Calculated properties

At the HSE06@PBE level, α-MgH$_{2}$ (001) in P4$_{2}$/mnm (6.0 Å film) shows a calculated minimum direct energy gap of 5.138 eV.
When ZrO2 (tetragonal, P42/nmc) is measured, the smallest direct gap is 5.87 eV (film, nanostructure, 5 nm layers in Al2O3 nanolaminate, Al2O3 absorption subtracted, optical transmission and reflection). At the r2SCAN level, tetragonal ZrO$_{2}$ shows a calculated minimum direct energy gap of 4.711 eV.
Experimentally, CdI2 (P63mc) has a smallest direct gap of 3.8 eV (at an unstated temperature, by optical reflectivity, on a single crystal). At the MS2 level, 2H-CdI$_{2}$ shows a calculated minimum direct energy gap of 3.030 eV.
At the PBE0@PBE level, a 2D slab of Hf$_{2}$ZrSe$_{6}$ in P$\bar{3}$1m (2 layers) shows a calculated minimum direct energy gap of 2.750 eV.
Experimentally, bulk KCl (Fm-3m) has a band gap of 8.4 eV (direct). At the HSE06 level, the (001) surface of rock-salt KCl in Fm-3m (18.7 Å film) shows a calculated minimum direct energy gap of 6.258 eV.
According to LDA, AgCu$_{3}$O$_{2}$ in R$\bar{3}$m has a calculated minimum direct energy gap of 0.716 eV.
As measured, bulk CdS (sphalerite, F-43m) has a band gap of 2.42 eV (298 K). At the HSE06 level, CdS (10$\bar{1}$0) in P6$_{3}$mc (3.6 Å film) shows a calculated minimum direct energy gap of 2.883 eV.
According to PBEsol, ordered Sc$_{0.25}$In$_{0.5}$Al$_{0.25}$N (010) in Cm (6.8 Å film) has a calculated minimum direct energy gap of 1.418 eV.
At the PBEsol+D3(BJ) level, Ga2S2Se in Imm2 shows a calculated minimum direct energy gap of 0.538 eV.
According to HSE06@PBE, ZnSiN$_{2}$ (11$\bar{2}$0) in P3m1 (7.6 Å film) has a calculated minimum direct energy gap of 2.524 eV.
According to HSE06@PBE, KY2AgO4 in C2/m has a calculated minimum direct energy gap of 4.158 eV.
When bulk GaSe (P63/mmc) is measured, the smallest direct gap is 1.97 eV (powder, diffuse reflectance). According to HSE06@PBE, a 2D slab of 2H beta-GaSe (3 layers) has a calculated minimum direct energy gap of 2.029 eV.
As measured, TiO2 (P42/mnm) has a smallest direct gap of 3.2 eV (rutile). According to HSE06, rutile (TiO$_{2}$) has a calculated minimum direct energy gap of 3.399 eV.
According to r2SCAN, a 2D slab of Si$_{4}$H has a calculated minimum direct energy gap of 2.079 eV.
At the HSE06@PBE level, a 2D slab of BiSbTe$_{3}$ in C2/m (2 layers) shows a calculated minimum direct energy gap of 0.725 eV.
At the PBE0@PBE level, ordered Ba$_{0.5}$Ca$_{0.5}$F$_{2}$ (11$\bar{2}$0) in R$\bar{3}$m (4.1 Å film) shows a calculated minimum direct energy gap of 8.486 eV.
At the PBE level, a 2D slab of InSb$_{3}$Te$_{6}$ in Cm (1 layer) shows a calculated minimum direct energy gap of 0.758 eV.
At the rev-vdW-DF2 level, a 2D slab of PbBrI in R3m (2 layers) shows a calculated minimum direct energy gap of 2.552 eV.
At the LDA level, gamma-SnF$_{2}$ in P4$_{1}$2$_{1}$2 shows a calculated minimum direct energy gap of 3.655 eV.
At the HSE06@PBE level, PbCd$_{2}$S$_{3}$ (100) in Imm2 (6.3 Å film) shows a calculated minimum direct energy gap of 2.481 eV.
Measurements on bulk C (diamond, Fd-3m) find a smallest direct gap of 7.3 eV. According to r2SCAN, C (111) in Fd$\bar{3}$m (6.2 Å film, hydrogen-capped) has a calculated minimum direct energy gap of 3.325 eV.
At the rev-vdW-DF2 level, a 2D slab of ordered GeS$_{0.25}$Se$_{0.25}$Te$_{0.5}$ in Pm (2 layers) shows a calculated minimum direct energy gap of 0.389 eV.
According to r2SCAN, BaSe$_{2}$ (010) in C2/c (7.2 Å film) has a calculated minimum direct energy gap of 1.042 eV.
In experiments on bulk PbSbO2Br (alloy, I4/mmm), the band gap is 2.67 eV (UV/Vis diffuse reflectance). According to PBE, PbSbO$_{2}$Br (100) in I4mm (7.9 Å film) has a calculated minimum direct energy gap of 1.966 eV.